First-principles data

TlVO2(SO4)·3H2O in P21, monoclinic; r²SCAN; first-order pressure coefficient of the electronic gap -114 meV/GPa; calculated hydrostatic deformation potential of the gap (dE_g/dlnV) 3.72 eV; calculated hydrostatic deformation potential of the lowest direct gap (dE/d ln V) 3.89 eV; incompressibility K 32.7 GPa
Mg3Ti4(PO4)6 in P-1, triclinic; r²SCAN+U; first-order pressure coefficient of the electronic gap 3.2 meV/GPa; calculated hydrostatic deformation potential of the gap (dE_g/dlnV) -0.37 eV; calculated hydrostatic deformation potential of the lowest direct gap (dE/d ln V) -0.46 eV; log-log slope of magnetic moment versus volume 0.12; incompressibility K 114 GPa
columbite CoNb2O6; r²SCAN+U; first-order pressure coefficient of the electronic gap -27.7 meV/GPa; calculated hydrostatic deformation potential of the gap (dE_g/dlnV) 4.46 eV; calculated hydrostatic deformation potential of the lowest direct gap (dE/d ln V) 4.27 eV; log-log slope of magnetic moment versus volume -0.02; incompressibility K 161 GPa
ZnMnGeO4 in Pnma; r²SCAN+U; first-order pressure coefficient of the electronic gap -22.1 meV/GPa; calculated hydrostatic deformation potential of the gap (dE_g/dlnV) 2.78 eV; calculated hydrostatic deformation potential of the lowest direct gap (dE/d ln V) 1.81 eV; log-log slope of magnetic moment versus volume 0.07; incompressibility K 126 GPa
Ba2TiTaS6 in R-3m, rhombohedral; r²SCAN; first-order pressure coefficient of the electronic gap -35.0 meV/GPa; calculated hydrostatic deformation potential of the gap (dE_g/dlnV) 2.09 eV; calculated hydrostatic deformation potential of the lowest direct gap (dE/d ln V) 1.38 eV; incompressibility K 59.8 GPa
Ca2SnO4 in Cmce, orthorhombic; r²SCAN; first-order pressure coefficient of the electronic gap 62.6 meV/GPa; calculated hydrostatic deformation potential of the gap (dE_g/dlnV) -8.27 eV; calculated hydrostatic deformation potential of the lowest direct gap (dE/d ln V) -8.18 eV; incompressibility K 132 GPa [experiment: Ca2SnO4 (orthorhombic Pb2PtO4-type, Pbam): bulk modulus 125 GPa (300 K, high-pressure synchrotron powder XRD)]
K2Li2PaSe4 in C2/m, monoclinic; r²SCAN+rVV10; first-order pressure coefficient of the electronic gap -27.0 meV/GPa; calculated hydrostatic deformation potential of the gap (dE_g/dlnV) 0.87 eV; calculated hydrostatic deformation potential of the lowest direct gap (dE/d ln V) 0.87 eV; log-log slope of magnetic moment versus volume 0.13; incompressibility K 32.0 GPa
Ta2Ni3Se8 in Pbam, orthorhombic; r²SCAN; first-order pressure coefficient of the electronic gap -60.9 meV/GPa; calculated hydrostatic deformation potential of the gap (dE_g/dlnV) 1.68 eV; calculated hydrostatic deformation potential of the lowest direct gap (dE/d ln V) 0.60 eV; incompressibility K 27.7 GPa
KPt2S3 in R-3m; r²SCAN; first-order pressure coefficient of the electronic gap -42.8 meV/GPa; calculated hydrostatic deformation potential of the gap (dE_g/dlnV) 1.36 eV; calculated hydrostatic deformation potential of the lowest direct gap (dE/d ln V) 1.38 eV; incompressibility K 31.8 GPa
YSc(BO3)2 in R-3; r²SCAN; first-order pressure coefficient of the electronic gap 29.7 meV/GPa; calculated hydrostatic deformation potential of the gap (dE_g/dlnV) -4.60 eV; calculated hydrostatic deformation potential of the lowest direct gap (dE/d ln V) -4.60 eV; incompressibility K 155 GPa
BaCu2Se2 in I4/mmm, tetragonal; r²SCAN; first-order pressure coefficient of the electronic gap -19.1 meV/GPa; calculated hydrostatic deformation potential of the gap (dE_g/dlnV) 1.17 eV; calculated hydrostatic deformation potential of the lowest direct gap (dE/d ln V) 1.17 eV; incompressibility K 61.6 GPa
CsAl(SO4)2 in P-3m1, trigonal; r²SCAN; first-order pressure coefficient of the electronic gap 149 meV/GPa; calculated hydrostatic deformation potential of the gap (dE_g/dlnV) -4.91 eV; calculated hydrostatic deformation potential of the lowest direct gap (dE/d ln V) -4.91 eV; incompressibility K 33.0 GPa
BaAgSF in P4/nmm, tetragonal; r²SCAN; first-order pressure coefficient of the electronic gap 47.1 meV/GPa; calculated hydrostatic deformation potential of the gap (dE_g/dlnV) -2.72 eV; calculated hydrostatic deformation potential of the lowest direct gap (dE/d ln V) -2.72 eV; incompressibility K 57.7 GPa
BaTi8O16 in I-4; r²SCAN+U; first-order pressure coefficient of the electronic gap -9.0 meV/GPa; calculated hydrostatic deformation potential of the gap (dE_g/dlnV) 1.26 eV; log-log slope of magnetic moment versus volume 0.17; incompressibility K 139 GPa
MnGa2TeSe3 in P1, triclinic; r²SCAN+rVV10; first-order pressure coefficient of the electronic gap -46.1 meV/GPa; calculated hydrostatic deformation potential of the gap (dE_g/dlnV) 1.78 eV; log-log slope of magnetic moment versus volume 0.07; incompressibility K 38.7 GPa
LaPdSbO6 in P-31c, trigonal; r²SCAN; first-order pressure coefficient of the electronic gap 19.2 meV/GPa; calculated hydrostatic deformation potential of the gap (dE_g/dlnV) -2.77 eV; calculated hydrostatic deformation potential of the lowest direct gap (dE/d ln V) -2.84 eV; incompressibility K 144 GPa
FePd2O6 in P-31m, trigonal; r²SCAN+rVV10; first-order pressure coefficient of the electronic gap -54.8 meV/GPa; calculated hydrostatic deformation potential of the gap (dE_g/dlnV) 2.45 eV; calculated hydrostatic deformation potential of the lowest direct gap (dE/d ln V) 1.83 eV; log-log slope of magnetic moment versus volume 0.11; incompressibility K 44.7 GPa
yellow-phase CsSnI3; r²SCAN+rVV10; first-order pressure coefficient of the electronic gap -36.2 meV/GPa; calculated hydrostatic deformation potential of the gap (dE_g/dlnV) 0.58 eV; calculated hydrostatic deformation potential of the lowest direct gap (dE/d ln V) 0.84 eV; incompressibility K 16.1 GPa
SrMgNiH4 in P213; r²SCAN; first-order pressure coefficient of the electronic gap 4.5 meV/GPa; calculated hydrostatic deformation potential of the gap (dE_g/dlnV) -0.23 eV; calculated hydrostatic deformation potential of the lowest direct gap (dE/d ln V) -1.00 eV; incompressibility K 52.2 GPa
SrCuScSeS2 in Cmcm, orthorhombic; r²SCAN; first-order pressure coefficient of the electronic gap 0.2 meV/GPa; calculated hydrostatic deformation potential of the gap (dE_g/dlnV) -0.01 eV; calculated hydrostatic deformation potential of the lowest direct gap (dE/d ln V) -0.62 eV; incompressibility K 56.9 GPa
CaMg30MnO32 in P4/mmm, tetragonal; r²SCAN+U; first-order pressure coefficient of the electronic gap 31.7 meV/GPa; calculated hydrostatic deformation potential of the gap (dE_g/dlnV) -5.20 eV; log-log slope of magnetic moment versus volume 0.00; incompressibility K 164 GPa
BaTm2Te4 in Pnma, orthorhombic; r²SCAN+rVV10 (remark: 4f levels left out); first-order pressure coefficient of the electronic gap -72.5 meV/GPa; calculated hydrostatic deformation potential of the gap (dE_g/dlnV) 3.35 eV; calculated hydrostatic deformation potential of the lowest direct gap (dE/d ln V) 3.35 eV; incompressibility K 46.3 GPa
Fe2Ge3 in P-4c2; r²SCAN; first-order pressure coefficient of the electronic gap 25.6 meV/GPa; calculated hydrostatic deformation potential of the gap (dE_g/dlnV) -2.77 eV; calculated hydrostatic deformation potential of the lowest direct gap (dE/d ln V) -2.45 eV; log-log slope of magnetic moment versus volume 2.84; incompressibility K 108 GPa
AgMnO4 in P21/c; r²SCAN; first-order pressure coefficient of the electronic gap -103 meV/GPa; calculated hydrostatic deformation potential of the gap (dE_g/dlnV) 3.41 eV; calculated hydrostatic deformation potential of the lowest direct gap (dE/d ln V) 3.40 eV; incompressibility K 33.1 GPa